{"formula": "GdCuSi", "sg": "P63/mmc, No. 194", "xc": "SOGGA", "calculated band gap [eV]": 0.00}
{"formula": "boron monoselenide (BSe)", "case": "2D sheet, two monolayers stacked with a 180° twist, selenium above selenium", "xc": "DFT (LDA)", "calculated band gap [eV]": 2.47}
{"formula": "Y3Sc3Zn2N2", "sg": "R-3m, No. 166", "case": "superlattice, 2/2 stacking", "xc": "DFT (LDA)", "density of states within about 0.4 eV of the Fermi level [states/eV per atom]": 0.806}
{"formula": "TiSnS4", "sg": "P-4m2, No. 115", "case": "superlattice, 2/2 stacking", "xc": "PET-OMat-S (machine-learned potential)", "bulk modulus [GPa]": 40}
{"formula": "Sc3SiS2", "sg": "Immm", "xc": "DFT (PBEsol)", "volume [Å³ per atom]": 18.0}
{"formula": "Sr2BiBr", "sg": "R-3m, No. 166", "xc": "DFT (PBEsol)", "volume [Å³ per atom]": 36.3}
{"formula": "Au2InSn", "sg": "P-6m2, No. 187", "case": "superlattice, 3/3 stacking", "xc": "hybrid DFT (HSE06)", "calculated band gap [eV]": 0.00}
{"formula": "Te2As2S", "case": "2D sheet, bilayer, 180° twist, Te on top of S", "xc": "r2SCAN+D3(BJ)", "ionization energy [eV]": 4.92}
{"formula": "CuAgC4N6", "sg": "Amm2, No. 38", "case": "superlattice, 2/2 stacking", "xc": "HSE06+D3", "density [g/cm³]": 2.793, "mean distance to the nearest neighbour [Å]": 1.309, "lattice constant a [Å]": 31.80, "lattice constant b [Å]": 3.603, "lattice constant c [Å]": 6.300, "mean distance from Cu to its 2 nearest neighbours [Å]": 1.810}
{"formula": "Fe4Pt6CoNi", "sg": "P4/mmm, No. 123", "case": "superlattice, 1/1 stacking", "xc": "PET-OMat-S (machine-learned potential)", "elastic constant C44 [GPa]": 105.8, "Poisson's ratio (Hill average)": 0.287, "longitudinal speed of sound in a polycrystal [km/s]": 4.370, "transverse speed of sound in a polycrystal [km/s]": 2.389, "elastic Debye temperature [K]": 330.8}
{"formula": "α-cristobalite GeO2", "sg": "P41212", "xc": "DFT (PBEsol)", "volume [Å³ per atom]": 14.9, "measured": "GeO2 (P42/mnm): volume 9.26 Å³/atom (diffraction)"}
{"formula": "Ta2Zr2In2AlGa", "sg": "P4mm, No. 99", "case": "superlattice, 2/2 stacking", "xc": "hybrid DFT (HSE06)", "remark": "doubtful: differences from other cells or methods may come from unequal k-meshes, smearings or other settings", "density of states within about 0.4 eV of the Fermi level [states/eV per atom]": 0.356}
{"formula": "Ba2H2O2BrCl", "sg": "P3m1, No. 156", "case": "superlattice, 1/1 stacking", "xc": "DFT (PBEsol)", "remark": "doubtful", "hole mass (harmonic mean over directions) [m_e]": 3.522}
{"formula": "MgHf2In", "sg": "P4/mmm", "xc": "PET-OMAD-S (machine-learned potential)", "shear modulus (Hill average) [GPa]": 39.48, "Young's modulus (Hill average) [GPa]": 102.3, "elastic constant C11 [GPa]": 111.5, "elastic constant C12 [GPa]": 69.40, "elastic constant C13 [GPa]": 68.21, "elastic constant C33 [GPa]": 118.6}
{"formula": "MoWIr2Co4", "sg": "Amm2, No. 38", "case": "superlattice, 1/1 stacking", "xc": "DFT (PBEsol)", "formation energy [eV per atom]": -0.18}
{"formula": "MnFeAl4", "sg": "P4/mmm", "xc": "DFT (LDA)", "density of states within about 0.4 eV of the Fermi level [states/eV per atom]": 0.585, "spin polarisation near the Fermi level [%]": -37.08, "largest spin moment on one atom [μB]": 0.940}